DFT results

| formula | symmetry | system | functional | remark | result | observed |
|---|---|---|---|---|---|---|
| ScGe | I41/amd | - | DFT-PBEsol | - | E$_f$ -0.9 eV/atom | - |
| MgZrPtAg | F-43m, cubic | - | EAM (force field) | - | Hill-averaged shear modulus G$_H$ 34.74 GPa; Hill-averaged Young's modulus 96.53 GPa; second-order elastic constant C$_{11}$ 160.7 GPa; second-order elastic constant C$_{12}$ 138.2 GPa; second-order elastic constant C$_{44}$ 70.46 GPa; isotropic Poisson ratio (VRH) 0.390 | - |
| K$_2$PdNiH$_6$ | P-3m1, trigonal | point defect K$_\text{i}^{0}$, supercell of 30 atoms | DFT-r2SCAN | - | DOS near E$_F$ (about ±0.4 eV) 0.120 states/eV per atom | - |
| ferroelectric lithium tantalate | R3c, rhombohedral | point defect Ni$_\text{Ta}$, 1/8 substitution | TASK | - | net spin magnetization integrated over the cell 0.963 Bohr magnetons; largest single-site spin moment (m$_{max}$) 0.248 Bohr magnetons | - |
| Sc10Ge3Te3 | P-62m | neutral Sc vacancy (next to 2 Ge, 10 Sc and 3 Te), 32-atom cell | r2SCAN+D3(BJ)-ATM | - | DOS near E$_F$ (about ±0.4 eV) 0.803 states/eV per atom | - |
| Y$_3$NbRu$_4$ | P4/mmm, tetragonal | (110) slab, slab thickness = 9.3 Å | HISS | - | work function Φ 3.7 eV | - |
| ordered Mo$_{0.75}$W$_{0.25}$ | Fm-3m, cubic | - | SevenNet-0 (machine-learned potential) | - | mixing energy relative to Mo and W in the Im-3m structure -16.52 meV per atom | - |
| Ag2Cu3Al2 | C2/m | (001) surface, 13.8 Å film | DFT-PBEsol | - | work function Φ 4.4 eV | - |
| Hf2RhAu3 | P4mm | neutral Rh vacancy, 24-atom cell, from the pure elements | DFT-HSE06 | doubtful: it includes the strain energy of another functional's geometry | formation enthalpy 2.1 eV | - |
| CaYAuSn | F-43m, cubic | (110) slab, slab thickness = 10.3 Å | DFT-PBEsol | doubtful | DOS near E$_F$ (about ±0.2 eV) 0.318 states/eV per atom | - |
| ordered In$_{0.375}$Ga$_{0.625}$Se$_{0.75}$S$_{0.25}$ | P3m1, trigonal | - | r2SCAN+D3(BJ) | - | unit cell dimension a 3.806 Å; lattice constant c 32.60 Å | - |
| Bi$_3$TeS$_3$ | Cm, monoclinic | - | rev-vdW-DF2 | - | average volume per atom 28 Å3/atom | - |
| AlB2-type zirconium diboride | - | point defect Au$_\text{Zr}$, 1/8 substitution | DFT-r2SCAN | - | unit cell dimension a 3.154 Å; lattice constant c 3.596 Å; doped-site bond distance d$_{avg}$, averaged over the 12 nearest neighbours 2.601 Å; per-atom volume change ΔV/V$_0$ 0.426 % | - |
| ilmenite-type calcium stannate | - | (10-11) slab, slab thickness = 9.1 Å | TM | doubtful: it includes the strain energy of another functional's geometry | specific surface energy 1.5 J m-2 | - |
| L21 Co$_2$MnGa | - | - | DFT-r2SCAN | - | DOS near E$_F$ (about ±0.4 eV) 0.797 states/eV per atom; spin polarization near E$_F$ 7.29 %; largest single-site spin moment (m$_{max}$) 3.035 Bohr magnetons | ordered moment 3 μB (L21, for Mn) |
| Y4PtAl3 | Pmm2 | neutral Pt vacancy, 32-atom cell, from the pure elements | OFR2 | doubtful: it includes the strain energy of another functional's geometry | formation enthalpy 3.3 eV | - |
| ordered Mg$_{0.5}$Cd$_{0.5}$S$_{0.75}$Se$_{0.25}$ | Cm, monoclinic | - | r2SCAN+D3(BJ)-ATM | - | effective mass of electrons 0.21 mₑ | - |
| HfFe$_4$Ge$_2$ | P4$_2$/mnm, tetragonal | (100) slab, slab thickness = 3.5 Å | DFT-PBEsol | - | specific surface energy 2.2 J m-2 | - |
| Ag$_2$CdSnS$_3$Se | Cm, monoclinic | - | M06-2X | - | median optical transition energy E$_{med}$ 8.958 eV | - |
| V$_3$WMo$_4$ | P4/mmm, tetragonal | point defect Vac$_\text{W}^{0}$, supercell of 32 atoms | MVS | - | DOS near E$_F$ (about ±0.4 eV) 0.758 states/eV per atom | - |
| KAg$_2$AlF$_6$ | R-3, rhombohedral | point defect Pb$_\text{Al}$, 1/4 substitution | DFT-HSE06 | - | theoretical largest gap near E$_F$ 2.012 eV; theoretical ε(lowest unoccupied) − ε(highest occupied) 1.226 eV; net spin magnetization integrated over the cell 1 Bohr magnetons; largest single-site spin moment (m$_{max}$) 0.239 Bohr magnetons | - |
| Mg$_5$ZnO$_6$ | R32, rhombohedral | point defect H$_\text{O}$ (site 1 of 3), 1/24 substitution | DFT (LDA) | doubtful: it includes the strain energy of another functional's geometry | substitutional energy 6.7 eV | - |
| thortveitite-type In2Ge2O7 | C2/m | Si substituting for Ge, 1 in 6 | DFT (LDA) | doubtful: it includes the strain energy of another functional's geometry | substitutional energy -3.9 eV | - |
| YAgSn | - | (10-10) surface slab, approx. thickness 8 Å, Au instead of the outermost Ag | DFT-PBEsol | - | work function Φ 4.7 eV | - |
| ordered Sn$_{0.2}$Ge$_{0.8}$ | I4$_1$/a, tetragonal | - | SevenNet-l3i5 (machine-learned potential) | - | E$_f$ 0.0 eV/atom | - |
| Zr2Ni3CuGa2 | P3m1 | Sn substituting for Ga (next to 3 Cu and 3 Ni), 1 in 8 | r2SCAN+SOC | - | DOS near E$_F$ (about ±0.4 eV) 0.517 states/eV per atom | - |
| Y$_6$NiI$_{10}$ | P-1, triclinic | point defect Te$_\text{I}$ (site 2 of 5), 10% Te doping | N12 | - | net spin magnetization integrated over the cell 1 Bohr magnetons; largest single-site spin moment (m$_{max}$) 0.126 Bohr magnetons | - |
| Mg$_3$Y$_4$Bi | R-3m, rhombohedral | (11-20) slab, slab thickness = 8.0 Å | DFT-PBEsol | - | DOS near E$_F$ (about ±0.2 eV) 1.186 states/eV per atom | - |
| TiMo$_3$Al$_{12}$ | Cm, monoclinic | point defect W$_\text{Mo}$ (site 1 of 3), 1/6 substitution | OFR2 | doubtful: the average over energy may be far from the value at the Fermi level itself, and can even change the other way | DOS near E$_F$ (about ±0.4 eV) 0.380 states/eV per atom | - |
| Ag$_{10}$AlCd | C2/m, monoclinic | - | MACE-MPA-0 (machine-learned potential) | - | B$_0$ 79 GPa | - |
| TiMnSb | Pnma, orthorhombic | - | DFT-r2SCAN | doubtful | magnetization M 0.7 μ_B/atom | - |
| scandium vanadate (ScVO$_4$) | P2/c, monoclinic | - | DFT-HSE06 | - | theoretical direct gap E$_g$,dir 3.652 eV | ScVO4 (I41/amd): optical gap 3.49 eV (77 K, lowest band of the luminescence excitation spectrum) |